First-principles data

Crystal; Symmetry; experimental value; Functional; Remark; Volume [Å³/atom]
Rb3Sc2AlSb3H3; R3; -; GAM; -; 31.7
ordered ZnTe₀.₇₅Se₀.₂₅; Cm; -; MACE-MPA-0 (machine-learned potential); doubtful: this method may have relaxed the cell to another structure than the given one; 32.4
Al₃AsSb₂; I4̄m2; -; PET-OMAD-S+D3(BJ) (machine-learned potential); -; 26.1
VW2; I4/mmm; -; HSE06 hybrid DFT; -; 14.8
RbAgPo; P4/nmm; -; PBEsol+D3(BJ)-ATM+SOC; -; 31.7
Cd₃SnSe₄; I4̄2m; -; mBEEF; -; 31.5
NaAg2BiBrCl5; P1; -; PET-OMat-S (machine-learned potential); -; 28.1
MgYAg2Si2; P-3m1; -; r2SCAN meta-GGA; -; 18.7
tungsten diboride; R3̄m; WB2 (P6/mmm): volume 8.03 Å³/atom (diffraction); MACE-MPA-0 (machine-learned potential); -; 9.3
zirconium ditelluride; R3̄m; -; r2SCAN+D3(BJ); -; 31.4
CsAgHgSe₂; I4̄m2; -; r2SCAN+D3(BJ)-ATM; -; 28.7
Ca₄GeSe₅; I4; -; HSEsol; -; 25.0
SrPdSn₂Si; I4mm; -; r2SCAN meta-GGA; -; 23.5
MgSb₂; I4₁22; -; r2SCAN meta-GGA; -; 31.3
ordered CdGeAs₀.₅P₁.₅; C2; -; SG4; -; 22.7
HfZrS2Se2; P1; -; r2SCAN+rVV10; -; 24.0